Simulation summary

Formula, Space group, System, Method, Remark, Heat of formation [eV atom⁻¹], experiment
N2SiZr, #59, -, PET-OMat-S (machine-learned potential), -, -0.81, -
ClK4P, #187, -, PBE, -, -0.74, -
MgCd7O8, Pm, -, PBE, -, -1.19, -
ordered CuZnAs0.25P0.75, #215, -, PBEsol, doubtful: it includes the strain energy of another functional's geometry, -0.05, -
OSn, #31, -, SevenNet-l3i5 (machine-learned potential), doubtful: it includes the strain energy of another functional's geometry, -1.19, "OSn (P4/nmm): formation enthalpy -285.8 kJ/mol (298 K, Barin thermochemical tables)"
Mg6S3Se2Te, #8, -, PBE+SOC, doubtful: it includes the strain energy of another functional's geometry, -1.27, -
ordered Zr0.5Hf0.5C, #59, -, optB88-vdW, doubtful: it includes the strain energy of another functional's geometry, -1.09, -
Na5NiO4, Pmn21, -, PBE+U, -, -1.43, -
TiPTe3, R-3, -, r2SCAN, doubtful: it includes the strain energy of another functional's geometry, -0.32, -
ordered Ge0.5Si2.5N4, #82, -, LDA, doubtful: it includes the strain energy of another functional's geometry, -1.21, -
rock-salt CdS, -, Pmmn before relaxation, PBE+D4, -, -0.64, "CdS (wurtzite, P63mc): formation enthalpy -144.3 kJ/mol (298 K)"
MnGa4, Im-3m, -, PBE, -, -0.19, -
ordered Hf0.25Ti0.75Si, #47, -, PBEsol, -, -0.57, -
1T-HfSe2, P-3m1, -, r2SCAN, doubtful: it includes the strain energy of another functional's geometry, -1.55, -
Al3PAs2, Cm, -, WC, -, -0.50, -
NaCl, F-43m, -, PBE, -, -1.77, NaCl (phase not stated): formation enthalpy -411.2 kJ/mol (standard enthalpy)